Simulation summary

According to vdW-DF-cx, Al1 Sc2 (P6_3/mmc, #194) has a volume of 20.8 A^3/atom.
At the AM05 level, Au1 Cd1 Cs1 S2 (Cmme, #67) shows a volume of 28.7 A^3/atom. In the lab, it shows a volume of 27.93 Å³/atom (diffraction).
According to vdW-DF3-opt2, dwornikite (NiSO4·H2O) has a formation energy from the elements of -1.21 eV/atom.
At the vdW-DF2 level, MgCr2O4 (Cmcm) shows a formation energy from the elements of -2.48 eV/atom. In the lab, MgCr2O4 (Fd-3m) shows a formation enthalpy of -1778 kJ/mol (298 K).
At the PBE+D3 level, alpha-Bi2O2(SeO3) shows a formation energy from the elements of -1.18 eV/atom. Experimentally, Bi2O2(SeO3) (Aem2) has a formation enthalpy of -959.49 kJ/mol (298.15 K, solution reaction calorimetry).
According to r²SCAN+D4, D022 VNi3 (I4/mmm, #139) has a net spin moment of 0.00 μB per atom.
At the DFT (r2SCAN) level, ZnCr2O4 (Fd-3m) shows a cohesive energy (Ec) of 5.09 eV/atom.
At the optB88-vdW level, Fe3 Si1 (Fm-3m, #225) shows an a of 5.598 Å. Experimentally, it has a = 5.655 Å (BiF3 type (D03)).
At the vdW-DF-cx level, A15 V3Ga shows a longitudinal sound velocity of 5.46 km s⁻¹, a transverse sound velocity vt of 1.61 km s⁻¹ and a Debye temperature θD of 231 K. As measured, V3Ga (Pm-3n) has a Debye temperature of 310 K (0 K, calorimetric, argon-quenched from 1250 °C).
At the r²SCAN0 level, wurtzite BeO (P63mc) shows a theoretical electronic band gap of 11.09 eV. When it is measured, the band gap is 10.6 eV (wurtzite).
At the MS2 level, Cu2CoSnS4 (I-42m) (remark: without LO-TO splitting) shows a highest-frequency Γ mode without LO–TO splitting of 339 cm-1.
At the PBE0 level, sphalerite-type CuF shows a theoretical Eg (direct) of 1.23 eV.
At the revPBE level, rock-salt AgCl (Fm-3m) (remark: of the electrons alone, at long wavelengths) shows an optical index n of 2.16 and a birefringence of 0.000. Experimentally, AgCl (Fm-3m) has a refractive index of 2 (infrared).
According to DFT-PBEsol, Cs2 Hg3 I8 (Cm, #8) has an a of 7.342 Å, a unit-cell edge length b of 21.845 Å, a c of 7.683 Å and a β of 109.72 deg.
According to rev-vdW-DF2, rutile NiF2 (P42/mnm) (remark: in its own antiferromagnetic order) has a net spin moment of 0.00 μB per atom.
According to SCAN, B1 LaTe has a formation energy from the elements of -1.75 eV/atom. In the lab, LaTe (Fm-3m) shows a formation enthalpy of -279.2 kJ/mol (298 K, Knudsen effusion mass spectrometry).
According to OFR2, antifluorite Mg2Sn has an elastic stiffness c33 of 94.4 GPa, an elastic stiffness c44 of 39.5 GPa and an elastic stiffness c66 of 39.5 GPa. In experiments on Mg2Sn (Fm-3m), the C44 is 36.6 GPa (sound velocities).
According to DFT-PBE, I1 K1 (Fm-3m, #225) has a volume of 46.3 A^3/atom. Experimentally, it has a volume of 43.78 Å³/atom (diffraction).
At the vdW-DF3-opt2 level, LiTi2O4 spinel shows a longitudinal sound velocity of 7.82 km s⁻¹, a transverse sound velocity vt of 4.30 km s⁻¹ and a Debye temperature θD of 648 K. In the lab, it shows a Debye temperature of 685 K (spinel, 10 K, calorimetric, specific heat T^3 term).
According to PBE+D3, L12 NbRh3 has an a of 3.853 Å. Experiment gives it a = 3.857 Å (diffraction).
At the r²SCAN0 level, Li2 O1 (Fm-3m, #225) (using the r²SCAN-relaxed structure) shows a theoretical Eg (direct) of 8.35 eV.
According to PBE0, chalcopyrite CdSnAs2 (I-42d, #122) has a formation energy from the elements of -0.19 eV/atom. Experimentally, it has a formation enthalpy of -60.7 kJ/mol.
At the HSE06, corrected for spin-orbit coupling level, Ag2 K1 S3 Sb1 (P-1, #2) shows a formation energy from the elements of -0.53 eV/atom.
According to r²SCAN0, Pb2VO2(SeO3)2Cl (P21) (on the r2SCAN structure) has a theoretical Eg (direct) of 3.51 eV.